[DFT (r2SCAN)] Zr3NbCN3 in Amm2: calculated energy gap = 0.00 eV
[HISS] tetragonal ordered Ba0.5Ca1.5Zn in P4mm: calculated energy gap = 0.00 eV
[DFT (PBEsol)] CuPt-type In0.5Al0.5P, external pressure of 2 GPa: calculated energy gap = 1.22 eV [experimental value: In0.5Al0.5P (alloy, F-43m): smallest direct gap = 2.61 eV (film, 6e+17 carriers per cm³, p-type cladding layer in laser structure, photoreflectance)]
[WC] CaBi in P63/mmc: calculated energy gap = 0.00 eV
[hybrid DFT (HSE06)] tetragonal Mg-Y-Zn compound Mg3YZn4 in P4/mmm: calculated energy gap = 0.00 eV
[mBEEF] orthorhombic ordered Sr0.5Ca0.5Al in Amm2 (remark: doubtful: it relaxed to a cell whose proportions differ from the given one's by over 8%): calculated energy gap = 0.00 eV
[hybrid DFT (HSE06)] tetragonal barium titanium selenide Ba3Ti2Se6 in I4/mmm: calculated energy gap = 0.00 eV
[AK13] orthorhombic ordered ZnS0.4Se0.4Te0.2 in Imm2: calculated energy gap = 2.46 eV
[hybrid DFT (HSE06)] hexagonal scandium aluminum germanide Sc3Al4Ge2 in P-62m, same cell size and shape as Y3Al4Ge2: calculated energy gap = 0.00 eV
[PBEsol+DMFT] hexagonal tungsten titanium carbide W3TiC4 in P-6m2: calculated energy gap = 0.00 eV
[HSE03] rock-salt ZnO in Fm-3m, +1.8% shear strain between [110] and [001]: calculated energy gap = 2.39 eV [experimental value: unstrained ZnO (wurtzite, P63mc): band gap = 3.4 eV (300 K)]
[HSE12s] cubic Cs-Rb-Bi compound CsRb2Bi in Fm-3m: calculated energy gap = 0.74 eV
[TASK] rhombohedral zinc scandium indium oxide Zn2Sc3InO8 in R-3m, same cell size and shape as Zn2Al3InO8: calculated energy gap = 4.48 eV
[MS-B86bl] NbW2Si6 in C222: calculated energy gap = 0.00 eV
[HISS+SOC] rhombohedral titanium niobium carbide TiNbC in R3m: calculated energy gap = 0.00 eV
[hybrid DFT (HSE06)] cubic Hf-Co compound HfCo3 in Pm-3m, same cell size and shape as HfIr3: calculated energy gap = 0.00 eV
[TPSSh] KTlS2 in P-6m2, on the lattice of RbTlS2: calculated energy gap = 2.03 eV
[optB86b-vdW] BaSrCu2Sb2 in Imm2: calculated energy gap = 0.00 eV
[HISS+SOC] TiMoCu in P4/nmm: calculated energy gap = 0.00 eV
[LDA (VWN)] hexagonal hafnium zinc aluminum nitride Hf4ZnAlN2 in P-6m2: calculated energy gap = 0.00 eV
[DFT (r2SCAN)] monoclinic ordered Hf0.5Ti0.5O2 in P21/m: calculated energy gap = 3.25 eV [experimental value: Hf0.5Ti0.5O2 (orthorhombic, Pbcn): optical gap = 3.42 eV (nanostructure, nanocrystalline sputtered film, allowed indirect transition, optical transmission)]
[Hartree-Fock] orthorhombic rubidium palladium selenide Rb2PdSe2 in Immm, same cell size and shape as Cs2PdSe2: calculated energy gap = 7.65 eV
[DFT (r2SCAN)] Cr2Sn in I4/mmm: calculated energy gap = 0.00 eV
[hybrid DFT (HSE06)] Ca2Pt3Au3Al4 in Cmmm: calculated energy gap = 0.00 eV
[hybrid DFT (HSE06)] InAl4P3As2 in Imm2, -1.2% biaxial strain in the (001) plane: calculated energy gap = 2.06 eV
[hybrid DFT (HSE06)] cubic Sr-Cu compound Sr2Cu in Fm-3m, same cell size and shape as Sr2Rh: calculated energy gap = 0.00 eV
[hybrid DFT (HSE06)] GaAl2As3 in I-4m2, +1.2% biaxial strain in the (110) plane: calculated energy gap = 1.99 eV
[mBJ] orthorhombic Al6As5Sb in C222: calculated energy gap = 1.89 eV
[hybrid DFT (HSE06)] AlB2-type TiB2, uniaxial [11-20] strain of -2.25%, laterally clamped: calculated energy gap = 0.00 eV [experimental value: unstrained TiB2 (P6/mmm): band gap = 0 eV (a metal, no gap)]
[DD-r2SCANH+SOC] monoclinic ordered Ba1.5Sr0.5AuO2Cl in Cm: calculated energy gap = 4.58 eV
[r2SCAN+rVV10] CdI2-type HfS2, +1.5% uniaxial deformation along [11-20]: calculated energy gap = 1.35 eV [experimental value: unstrained HfS2 (P-3m1): band gap = 1.96 eV (indirect)]
[DFT (PBEsol)] AlSb in Pa-3 (remark: doubtful: the gap is so narrow that the bands may be crossed or inverted): calculated energy gap = 0.04 eV [experimental value: AlSb (F-43m): band gap = 1.6 eV]